1. InGaS3 (space group C2/m): WC theoretical E_g 0.59 eV; vs lab value: InGaS3 (P61): band gap = 2.73 eV (imaging spectroscopic ellipsometry)
2. CaCd₂As₂(11-20) surface (space group P-3m1, no. 164), 8.9 Å thick layer: HSE06@PBE IP 4.56 eV
3. clausthalite (PbSe), (110) facet, 8.8 Å thick layer: rVV10 conduction band minimum below the vacuum level 3.80 eV; vs lab value: PbSe (Fm-3m): electron affinity = 4.2 eV
4. CaCoAuAl9 (space group P-6m2), Si substituting for Al (10-fold site), 1 in 18: DFT (r2SCAN) (remark: doubtful: it includes the strain energy of another functional's geometry) energy of substitution 0.82 eV